DFT results

[CAM-B3LYP] MgWS4 in P2/c (remark: doubtful): calculated smallest valence-to-conduction band gap at the same k-point = 2.830 eV
[HSE] GaB4As3PSb in P1, +1% biaxial strain in the (100) plane: calculated smallest valence-to-conduction band gap at the same k-point = 2.476 eV
[HSE] rocksalt CdO, (001)-plane biaxial strain: +1.6% (remark: doubtful): calculated smallest valence-to-conduction band gap at the same k-point = 2.037 eV; vs lab value: CdO (Fm-3m): smallest direct gap 2.26 eV (polycrystal, optical, degenerate n-type, annealed at 900 C, Burstein-shifted, photocurrent spectroscopy)
[HSEsol+SOC] Fr2ZnCdAs2 in P-6m2, (0001)-plane biaxial strain: +1% (remark: doubtful: the gap is so narrow that the bands may be crossed or inverted): calculated smallest valence-to-conduction band gap at the same k-point = 0.040 eV
[M06-HF] guanajuatite (Bi2Se3), (001)-plane biaxial strain: -1.5%: calculated smallest valence-to-conduction band gap at the same k-point = 6.017 eV; vs lab value: unstrained Bi2Se3 (tetradymite, R-3m): band gap 0.27 eV (298 K)
[rev-vdW-DF2] ordered SnSe0.5Te0.5 in Cm: calculated smallest valence-to-conduction band gap at the same k-point = 0.656 eV
[rSCAN] Cd5OTe4 in I-4m2, -3.6% [001] uniaxial strain: calculated smallest valence-to-conduction band gap at the same k-point = 1.011 eV
[r2SCANh] PbCu3InS4 in Ama2, on the lattice of BaCu3InS4: calculated smallest valence-to-conduction band gap at the same k-point = 1.644 eV, median energy of optical transitions = 4.919 eV
[GGA-PBEsol] Mg2GeSiO6 in Cc, +2.4% [001] uniaxial strain: calculated smallest valence-to-conduction band gap at the same k-point = 3.373 eV
[HSE06+D3] InSe in C2/m (remark: doubtful: the k-points may have missed a band edge, or a crossing of bands): calculated smallest valence-to-conduction band gap at the same k-point = 2.145 eV; vs lab value: InSe (layered): smallest direct gap 1.42 eV (optical)
[WC] TiO2(B), -1% [100] uniaxial strain: calculated smallest valence-to-conduction band gap at the same k-point = 2.946 eV; vs lab value: unstrained TiO2 (anatase, I41/amd): smallest direct gap 3.5 eV
[rev-vdW-DF2] delta-GaSe in P63mc, +1.5% shear strain between [1-100] and [11-20]: calculated smallest valence-to-conduction band gap at the same k-point = 0.680 eV; vs lab value: GaSe (P63mc): band gap 2.3 eV (film, 3 layers, 77 K, scanning tunnelling spectroscopy)
[r2SCAN+D3(BJ)] InS in P6_3/mmc: calculated smallest valence-to-conduction band gap at the same k-point = 1.296 eV; vs lab value: InS (orthorhombic, Pnnm): smallest direct gap 2.58 eV (single crystal, 10 K, optical absorption)
[HSE] AgNaIn2Te4 in I-4: calculated smallest valence-to-conduction band gap at the same k-point = 1.434 eV
[r²SCAN] AuHg2AlS4 in I-42m: calculated smallest valence-to-conduction band gap at the same k-point = 0.287 eV
[HSE06+D3] fcc Ar, at 4 GPa: calculated smallest valence-to-conduction band gap at the same k-point = 10.87 eV; vs lab value: Ar (solid, Fm-3m) at ambient pressure: band gap 14.16 eV (4.2 K, exciton absorption series limit)